Simulation summary

compound  symmetry  system  experimental value  functional  remark  result
Hf2Zr2C3N  No. 166  -3.6% equibiaxial strain in (0001), other strain components zero  -  DFT (PBEsol)  -  average nearest-neighbour interatomic distance 2.228 angstrom; shortest C nearest-neighbour distance 2.199 angstrom; longest C bond length in the first coordination shell 2.299 angstrom
ordered Ge0.25Si0.75O2  No. 150  -2% (0001) biaxial strain  -  DFT (PBEsol)  -  strain energy 3.105 meV/atom; average in-plane stress (tensile positive) -1.381 GPa
ordered NaTa0.5Nb0.5O3  No. 148  -  -  DFT (r2SCAN)  -  cell volume per atom 11.8 A^3/atom
calcium fluoride  No. 225  +0.5% (001) biaxial strain  -  PW91  -  effective mass of electrons 0.55 m_e
WGeSi  No. 107  -  -  PET-OMat-S (machine-learned potential)  without LO-TO splitting  highest Γ-point phonon frequency 349 cm-1
MgCu2O3  Cmc21  -  -  DFT (PBEsol)  -  ΔE_f -1.19 eV atom⁻¹
ditantalum nitride  No. 194  cell parameters taken from Re2N  -  DFT (PBE)  -  DOS near E_F (about ±0.2 eV) 0.438 states/eV per atom
Hf4C3N  No. 166  +2.4% equibiaxial strain in (11-20), other strain components zero  -  DFT (PBE)  -  DOS near E_F (about ±0.2 eV) 0.150 states/eV per atom
hexagonal hafnium diboride  -  -  bulk modulus = 222 GPa  DFT (r2SCAN)  -  bulk elastic modulus 262 GPa
wurtzite mercury telluride  No. 186  -1.2% (11-20) biaxial strain  unstrained HgTe (F-43m): volume = 33.85 Å³/atom (diffraction)  BLYP  -  cell volume per atom 39.9 A^3/atom
ordered Sc0.5Ga0.5N  No. 164  cell parameters taken from ScAlN2  -  DFT (LDA)  -  calculated lowest direct band-gap energy E_dir 0.778 eV
In2GaSb3  I-4m2  -  -  DFT (PBE)  without LO-TO splitting  highest Γ-point phonon frequency 190 cm-1
Sn2BiTaO6  No. 25  -  -  SevenNet-0 (machine-learned potential)  -  ΔE_f -1.73 eV atom⁻¹
Pt4GeV  No. 187  -  -  LAK  -  near-E_F spin polarization 47.51 %; max. atomic spin moment m_s 1.575 Bohr magnetons
CdSnO2  P4mm  -  -  vdW-DF  -  cell volume per atom 20.2 A^3/atom
GeSb2SeTe3  -  sheet, +0.5% uniaxial strain along a shortest lattice vector  -  DFT (PBEsol)  doubtful  electron affinity χ 4.82 eV